{"compound": "MnSb₂F₁₂", "space_group": "P1̄, no. 2", "system": "sheet, 1 layer", "method": "LAK", "magnetic moment per atom [μB/atom]": 0.33}
{"compound": "ordered Mg₀.₂₅Cd₀.₅Hg₀.₂₅Se(010) surface", "space_group": "Cm, no. 8", "system": "8.6 Å film", "method": "HSE06@PBE", "calculated E_gap [eV]": 2.20}
{"compound": "rock-salt TiC", "space_group": "Fm-3m", "system": "Sc substituting for Ti, 1 in 16", "method": "PBEsol", "substitution energy [eV]": 1.32}
{"compound": "Cd₃Sc", "system": "(0001) film, about 7 Å thick, with Mg for the outermost Cd", "method": "PBEsol", "calculated E_gap [eV]": 0.00}
{"compound": "In₃ScO₆", "space_group": "R3, no. 146", "method": "r²SCAN", "remark": "doubtful: it includes the strain energy of another functional's geometry", "formation energy [eV atom⁻¹]": -2.34}
{"compound": "beta-tin Si", "space_group": "I4₁/amd, no. 141", "method": "PBE+D2", "density of electronic states g(E) within roughly 0.4 eV on either side of the Fermi level [states/eV per atom]": 0.356}
{"compound": "zinc-blende ZnS", "space_group": "F-43m", "system": "(110) surface, 7.6 Å film", "method": "PBE+D3(BJ)", "ionization potential (IP) [eV]": 6.05, "measured": "ionisation energy = 7.5 eV ((110) face, photoemission)"}
{"compound": "CrWSi₄", "space_group": "C2/m, no. 12", "system": "neutral Cr vacancy defect (Vac_Cr), 36-atom cell", "method": "PBEsol", "remark": "doubtful: the average over energy may be far from the value at the Fermi level itself, and can even change the other way", "density of electronic states g(E) within roughly 0.4 eV on either side of the Fermi level [states/eV per atom]": 0.170}